Calculated properties

When B1 ScP is calculated with DFT-r2SCAN, the density is 3.35 g/cc, the formation energy ΔEcp relative to the most competing phases is -267 meV per atom, the atomisation energy per atom is 5.40 eV per atom and the DOS(EF) is 0.10 per eV per atom. In the lab, it shows a density of 3.365 g/cm³ (NaCl type, powder, x-ray density) and a cohesive energy of 1062 kJ/mol (heats of formation).
When tetragonal GeS2 (#122) (temperature: 300) is calculated with r2SCAN+rVV10, the phonon thermal conductivity along the c axis at room temperature from r2SCAN Boltzmann transport calculations is 9.38 W/(m·K).
We ran DFT-r2SCAN on the (0001) surface of TiFe4Co2Al2Si3 (P-3m1) (no spin) and found that its surface energy per unit area is 2.89 J/m^2.
When cubic ScHf3N4 (#221) is calculated with DFT-r2SCAN, the signed spin polarisation of the current (majority +, minority −) is 0.00 %, the smallest principal plasma frequency is 8.03 eV, the largest principal value of the plasma frequency tensor is 8.03 eV, the resistivity × mean free path (ρλ) is 8.3 10⁻¹⁶ Ω m², the resistivity × electron MFP, best axis is 8.3 10⁻¹⁶ Ω m² and the resistivity scaling figure of merit ρ0 × λ (worst axis) is 8.3 10⁻¹⁶ Ω m².
We ran DFT-r2SCAN on the (100) surface of TaReB (Ima2) and found that its surface energy per unit area is 2.88 J/m^2.
We ran r2SCANh on Cu2BeSiTe4 (I-4) and found that its total (electronic + ionic) dielectric constant is 10.3.
When KNbS2 (P21/m) is calculated with DFT-r2SCAN (remark: the magnetic order is undecided), the net magnetization is 0.00 Bohr magnetons per atom.
We ran DFT-r2SCAN on PtAl4 (C2/m) and found that its mean atomic volume is 16.9 Å³/atom.
We ran DFT-r2SCAN on the (-112) surface of YBi5Ti3MoO18 (P1) and found that its surface energy per unit area is 0.84 J/m^2.
We ran r2SCAN+DMFT at 600 K with a fixed double counting on tetragonal Ni4Pd5 (#139) (double counting: fixed, bands: r2scan, kelvin: 600) and found that its sensitivity of the electrical resistivity to a factor-of-ten decrease in the assumed scattering rate is 49 %.
When AsCl5 (Pmmn) is calculated with G0W0@r2SCAN, the computed smallest vertical QP gap minus fundamental QP gap (G₀W₀ without e–h interaction) is 0.00 eV.
We ran Boltzmann equation in PBEsol on KAlO2 (Pna21) (temperature: 300) and found that its mean κL at room temperature (BTE, PBEsol) is 2.29 W/(m·K), its smallest principal value of the PBEsol BTE lattice thermal conductivity tensor at room temperature is 2.05 W/(m·K), its ratio of highest to lowest directional lattice thermal conductivity at room temperature from the Boltzmann transport equation with PBEsol is 1.24, its average fractional linewidth Γ/ω at room temperature from the phonon BTE with PBEsol force constants is 5.41 % and its relative contribution of phonon coherences to the lattice thermal conductivity at room temperature (BTE, PBEsol) is 30.73 %.
We ran DFT-HSE06 on hexagonal AlN (#186) and found that its computed min. direct gap is 2.97 eV. Experiment gives AlN (F-43m) a smallest direct gap of 5.93 eV (film, spectroscopic ellipsometry).
When a tetragonal CaCoN(100) slab (#131) is calculated with DFT-r2SCAN, the surface energy per unit area is 1.55 J/m^2.
When tetragonal Ti3In (#139) is calculated with DFT-r2SCAN, the computed VBM–CBM gap is 0.00 eV.
When an orthorhombic FeGeSi(001) slab (#64) (no spin) is calculated with DFT-r2SCAN (remark: may be polar), the surface energy per unit area is 1.69 J/m^2.
When rhombohedral Ca7Si16O39 (#148) is calculated with DFT-r2SCAN (remark: without LO-TO splitting), the top zone-centre optical mode is 1241 cm⁻¹.
We ran DFT-r2SCAN on trigonal Co2Al4O9 (#147) and found that its formation enthalpy is -2.63 eV per atom.
We ran DFT-r2SCAN on orthorhombic KTaWSi4N8 (#25) and found that its formation enthalpy is -1.15 eV per atom.
When NbRe5Te8 (P1) (temperature: 600, bands: hse06, carriers: holes, doping: 19) is calculated with strained cells' levels (r2SCAN, without spin-orbit coupling), the deformation potential constant for holes is 1.8 eV.
When orthorhombic Y4Pt4O13 (#44) is calculated with DFT-r2SCAN, the density is 8.60 g/cc, the formation energy ΔEcp relative to the most competing phases is 75 meV per atom and the atomisation energy per atom is 5.84 eV per atom.
When a rhombohedral Mg2SeS(01-18) slab (#160) is calculated with DFT-r2SCAN, the surface energy per unit area is 0.59 J/m^2.
When TlNbI3Br3 (R3) is calculated with vdW-DF-cx, the mean atomic volume is 36.5 Å³/atom.
When rhombohedral PtSnSe (#146) is calculated with DFT-HSE06, the computed VBM–CBM gap is 0.89 eV.
When tetragonal SrCuO2 is calculated with r2SCAN+U, the mean atomic volume is 13.2 Å³/atom.
When Be3AlN3 (P-31m) is calculated with DFT-HSE06, the net magnetization is 0.00 Bohr magnetons per atom.
When rhombohedral DyScSb2 (#166) is calculated with DFT-r2SCAN (remark: 4f moments left out), the net magnetization is 0.00 Bohr magnetons per atom.
When orthorhombic BaLa2O4 (#62) is calculated with PBE0, the computed VBM–CBM gap is 5.31 eV.
We ran Boltzmann equation in PET-MAD, on a structure that the potential relaxed and DFT didn't, with Li's mass set to 24.3 on hexagonal LiTaO2 (#194) (temperature: 300, mass of: Li, mass: 24.3) and found that its coherence fraction κC/κL at room temperature (MLIP, BTE, one element's mass changed) is 1.52 %, its relative contribution of four-phonon processes to the scattering of heat-carrying modes at room temperature, from the Boltzmann transport equation with a machine-learned potential and one element's atomic mass modified is 37.1 %, its κ-weighted median phonon MFP at room temperature with mass substitution on one element (Boltzmann transport, ML force field) is 15.8 nm, its a-axis lattice thermal conductivity at room temperature (BTE, machine-learned potential, atomic mass of one element modified) is 13.62 W/(m·K), its κph,b (300 K, BTE with an ML potential, modified mass for one atomic species) is 13.62 W/(m·K) and its MLIP-based κph parallel to c at room temperature from the Peierls–Boltzmann equation, with one element assigned a different atomic mass is 3.87 W/(m·K).
When monoclinic Y3NTe3 (#14) is calculated with DFT-HSE06, the computed min. direct gap is 1.82 eV.
We ran at 1064 nm, r2SCAN carried to HSE06's gap by Miller's rule on rhombohedral Si2B3O6N (#155) (wavelength: 1064) and found that its max. d_eff (phase-matched, λ = 1064 nm) is 2.01 pm/V, its NLO FOM d²/n³ (phase-matched, 1064 nm) is 0.89 pm²/V², its powder SHG coefficient at 1064 nm is 1.52 pm/V and its largest nonlinear optical coefficient d at 1064 nm with all waves polarised in the same direction is 2.20 pm/V.
When In3TaO6 (P312) (element: O) is calculated with HSE06, with a core hole and no reference, the average O 1s core-electron binding energy (CEBE) computed with a core hole in HSE06 is 527.49 eV.